DFT results

[SevenNet-0 (machine-learned potential)] HfMg2SiO6 (R3) (remark: without LO-TO splitting): maximum zone-center phonon frequency (no LO-TO splitting) = 692 cm-1
[PET-OMat-S (machine-learned potential)] Ta2CaO6 (P42/mnm) (remark: without LO-TO splitting): maximum zone-center phonon frequency (no LO-TO splitting) = 841 cm-1
[MACE-MPA-0 (machine-learned potential)] 3C-SiC, +0.5% biaxial strain in the (001) plane (remark: without LO-TO splitting): maximum zone-center phonon frequency (no LO-TO splitting) = 740 cm-1; vs experimental value: unstrained SiC (3C (zinc blende), F-43m): highest zone-centre phonon = 797.5 cm⁻¹ (292 K, FTIR reflectance)
[DFT (LDA)] LaPd2As2 (I4/mmm), +2% biaxial strain in the (001) plane, other dimensions held (remark: without LO-TO splitting): maximum zone-center phonon frequency (no LO-TO splitting) = 225 cm-1